Computed values

alpha-lead(II) oxide (space group P4/nmm), -2% uniaxial strain along [100] by GLLB-SC -> computed smallest direct gap 3.766 eV; vs observed: unstrained PbO (P4/nmm): smallest direct gap = 2.84 eV (300 K, optical absorption)
Cs2IrCl2Br4 (space group I4/mmm) by SevenNet-0 (machine-learned potential) -> volume 35.8 Å³ per atom
calcium metavanadate (CaV2O6) (space group C2/m), +2.4% biaxial strain in the (001) plane, other dimensions held by vdW-DF2 -> computed smallest direct gap 2.742 eV
GaCoRhHf (space group F-43m) by AM05 -> magnetic moment 0.20 μB per atom